When Hg₂O (dimercury oxide) (space group Cmcm) is calculated with DFT (r2SCAN), the smallest direct gap of the r2SCAN band structure underlying the model is 1.56 eV.

When K₂NaInP₂ (space group Ibam) is calculated with r²SCAN+rVV10, the pressure coefficient of the mean refractive index is -7.70 10⁻³ per GPa, the highest photoelastic stress coefficient is 26.14 per TPa, the maximum M2 (longitudinal acoustic mode) is 20.14 10⁻¹⁵ s³/kg and the max. Brillouin FOM (n⁷p²/ρv) is 83.0 10⁻⁹ m² s/kg.

We ran DFT (r2SCAN) on CaAl2Si2-type BaCd2As2 (space group P-3m1) and found that its εs is 21.1.

We ran DFT (r2SCAN) on n = 2 Ruddlesden–Popper Sr₃Ti₂O₇ and found that its εs is 132.9. In experiments on Sr3Ti2O7 (I4/mmm), the static permittivity is 57.9 (Ruddlesden-Popper n=2, ceramic, 300 K, dielectric measurement).